compound & space group & case & theory & remark & result & expt. \\
\hline
LiZrIrSi & F-43m & - & r²SCAN & - & E$_{form}$ -0.9 eV per atom & - \\
Bi$_{2}$Ga$_{2}$Te$_{3}$S$_{3}$ & Pm, No. 6 & - & sX-LDA & - & theoretical energy gap 0.3 eV & - \\
VPdSi & Pnma & - & AM05 & - & magnetization M 0.1 μ_B/atom & - \\
Ag$_{2}$GeTe$_{3}$ & Cmc2$_{1}$, No. 36 & - & SevenNet-0 (machine-learned potential) & - & lowest zone-center optical phonon frequency (negative if imaginary) 23.05 1/cm & - \\
SiGe$_{3}$N$_{4}$O$_{2}$ & P1, No. 1 & under biaxial strain of +4.5% in the (001) plane, other dimensions fixed & GGA-PBEsol & - & reciprocal of the direction-averaged inverse hole effective mass 3.827 m₀; mean biaxial stress (tension positive) 11.17 GPa & - \\
strontium trisulfide (SrS$_{3}$) & P-42$_{1}$m, No. 113 & - & r²SCAN+D3(BJ) & - & theoretical minimum vertical band gap 1.855 eV & - \\
NbPt$_{3}$ & I4/mmm, No. 139 & +1.2% equibiaxial strain in (001) & vdW-DF3-opt1 & - & Fermi-surface average of v$_{F}$ 4.446 10⁵ m/s & - \\
In$_{5}$N$_{2}$Sb$_{3}$ & Imm2, No. 44 & at a pressure of 3 GPa & PET-OMat-S (machine-learned potential) & - & atomic volume 23 A^3/atom & - \\
Pb$_{5}$S$_{2}$I$_{6}$ & C2/m, No. 12 & - & LDA & - & electron effective mass m* 0.42 m₀ & - \\
silicon dioxide (SiO$_{2}$) & P2$_{1}$/c, No. 14 & - & GGA-PBEsol & doubtful & reciprocal of the direction-averaged inverse hole effective mass 3.324 m₀ & - \\
MgCdCu$_{3}$Al & P6$_{3}$mc, No. 186 & - & PET-OMAD-S (machine-learned potential) & - & E$_{form}$ -0.2 eV per atom & - \\
Ag6GeSO8 & I41/amd & +1% biaxial strain in the (001) plane, other dimensions held & HSE & - & theoretical energy gap 0.8 eV & - \\
Sc$_{2}$MnAuC & P4/mmm, No. 123 & - & r²SCAN & not the ground state; doubtful; without LO-TO splitting & highest Γ-point phonon frequency 644 1/cm & - \\
K$_2$RbP & P4/mmm, No. 123 & ordered, space group P4/mmm, 67% unlike pairs & r²SCAN+SOC & doubtful: it includes the strain energy of another functional's geometry & E$_{form}$ -0.1 eV per atom & - \\
In4Al3P4As3 & R3m & - & r²SCAN & - & reciprocal of the direction-averaged inverse hole effective mass 0.277 m₀ & - \\
Sc$_{2}$RuPd & Fm-3m, No. 225 & - & PET-OMat-S (machine-learned potential) & - & E$_{form}$ -0.8 eV per atom & - \\
Ca$_{2}$Au$_{4}$GaGe$_{3}$ & P-4m2, No. 115 & - & r²SCAN & - & DOS near E$_{F}$ (about ±0.2 eV) 0.393 states/eV per atom & - \\
Zr$_{2}$MnPt$_{9}$ & P4/mmm, No. 123 & - & BEEF-vdW & - & atomic volume 16 A^3/atom & - \\
BaPbGe$_{2}$O$_{6}$ & Fm-3m, No. 225 & lattice fixed to that of SrPbGe$_{2}$O$_{6}$ & GGA-PBEsol & - & DOS near E$_{F}$ (about ±0.2 eV) 0.077 states/eV per atom; Voigt–Reuss–Hill shear modulus 132.7 GPa; Young's modulus (Voigt–Reuss–Hill average) 329.6 GPa; C11 341.3 GPa; C12 148.9 GPa; C44 164.6 GPa & - \\
Mg$_{3}$Cd$_{2}$ZnSe$_{6}$ & P3m1, No. 156 & - & MGGAC & - & electron effective mass m* 0.23 m₀ & - \\
tungsten diselenide (WSe$_{2}$) & Pa-3, No. 205 & at a pressure of 8 GPa & OFR2 & - & DOS near E$_{F}$ (about ±0.4 eV) 1.088 states/eV per atom & - \\
AgAl$_{2}$S$_{4}$ & P-42m, No. 111 & +1% equibiaxial strain in (001) & HISS & - & DOS near E$_{F}$ (about ±0.2 eV) 0.515 states/eV per atom; total energy per atom referenced to zero strain 1.375 meV atom⁻¹; mean biaxial stress (tension positive) 0.878 GPa & - \\
CuAgPO$_{3}$ & Pc, No. 7 & - & r²SCAN & - & electron effective mass m* 1.86 m₀ & - \\
RbInTe & Cmcm, No. 63 & - & GGA-PBEsol & - & theoretical energy gap 0.0 eV & - \\
tellurium (Te) & R-3, No. 148 & at a pressure of 1 GPa & PET-OMAD-S (machine-learned potential) & - & atomic volume 31 A^3/atom & Te (P3121) at ambient pressure: volume = 33.94 Å³/atom (diffraction) \\
selenium disulfide (SeS$_{2}$) & Pa-3, No. 205 & - & SCAN & - & theoretical energy gap 0.0 eV & - \\
NaInMoF$_{6}$ & P312, No. 149 & - & GGA-PBEsol & - & DOS near E$_{F}$ (about ±0.2 eV) 0.845 states/eV per atom; spin polarization near E$_{F}$ 100 %; Voigt–Reuss–Hill shear modulus 7.73 GPa; Young's modulus (Voigt–Reuss–Hill average) 20.84 GPa; C11 40.83 GPa; C12 26.04 GPa & - \\
HfSc$_{2}$PdCu$_{2}$Zn$_{3}$ & Amm2, No. 38 & - & r²SCAN & - & a-axis lattice constant 3.389 angstrom; cell length b 12.25 angstrom; lattice parameter c 7.072 angstrom; volumetric mass density 7.899 g/cc; nearest-neighbor distance averaged over all atoms 2.623 angstrom; d$_{min}$(Sc–first shell) 2.755 angstrom & - \\
NbAl8 & I4/mmm & - & HISS+SOC & - & theoretical energy gap 0.0 eV & - \\
GaAl$_{2}$B$_{5}$N$_{8}$ & P3m1, No. 156 & - & r²SCAN+D3(BJ) & - & E$_{form}$ -0.5 eV per atom & - \\
Ge$_{4}$P$_{5}$N$_{3}$ & R3, No. 146 & lattice fixed to that of Sn$_{4}$P$_{5}$N$_{3}$ & GGA-PBEsol & - & theoretical energy gap 0.0 eV & - \\
Ga$_{3}$AlPSb$_{3}$ & R3m, No. 160 & -0.5% equibiaxial strain in (0001) & GGA-PBEsol & - & DOS near E$_{F}$ (about ±0.2 eV) 0.044 states/eV per atom; total energy per atom referenced to zero strain 0.579 meV atom⁻¹; mean biaxial stress (tension positive) -0.624 GPa & - \\